crystal; symmetry; system; theory; remark; result; experiment
PtPd3Si4; Pm; +2.4% biaxial strain in the (010) plane; PBE; -; "density of states N(E) averaged over approximately E_F ± 0.2 eV 0.287 states/eV per atom; energy relative to the unstrained structure 7.837 meV atom⁻¹; mean in-plane stress σ_∥ (positive = tensile) 3.111 GPa"; -
nitratine (NaNO3); R-3c; -; PBEsol; -; lowest optical phonon frequency at Γ (imaginary shown as negative) 68.00 cm^-1; -
Ba2S3; I41md; +4.5% uniaxial strain along [001]; SevenNet-0+D3(BJ) (machine-learned potential); -; "energy relative to the unstrained structure 8.003 meV atom⁻¹; axial stress under uniaxial loading (tensile positive) 1.867 GPa"; -
Cs2SnBr3I3; Fmm2; +1.5% shear strain between [001] and [010]; PBEsol; -; "energy relative to the unstrained structure 0.189 meV atom⁻¹; shear stress 0.103 GPa"; -
Li2MgPb; P63/mmc, no. 194; -; MACE-MPA-0 (machine-learned potential); -; mean atomic volume 22.7 Å^3/atom; Li2MgPb (Fm-3m): volume 19.49 Å³/atom (diffraction)
NdBO3; Pnma, no. 62; at 3 GPa; HSEsol; -; magnetic moment per atom 0.60 μB/atom; -
InAlAsSb; P3m1; -1% uniaxial strain along [11-20]; LDA; -; mean atomic volume 27.7 Å^3/atom; -
SnSSe; -; two-dimensional crystal, +1.5% biaxial strain in its plane; PBE+SOC; doubtful; VBM depth below vacuum 6.09 eV; -
FeHg3Al9Si5; P-62m, no. 189; -; PBE; -; largest local magnetic moment (spin contribution) 0.000 μB; -
Sn2SiGeO8; Pmmm; -; LAK; -; conduction-band effective mass 0.27 m₀; -
alpha-MoO3; Pnma, no. 62; +1% uniaxial strain along [100]; r2SCAN+rVV10; -; theoretical energy band gap 2.03 eV; unstrained MoO3 (orthorhombic alpha-MoO3, Pnma): band gap 3.2 eV
InAl3C3; P-6m2, no. 187; -1% uniaxial strain along [0001]; LDA; -; density of states N(E) averaged over approximately E_F ± 0.2 eV 0.251 states/eV per atom; -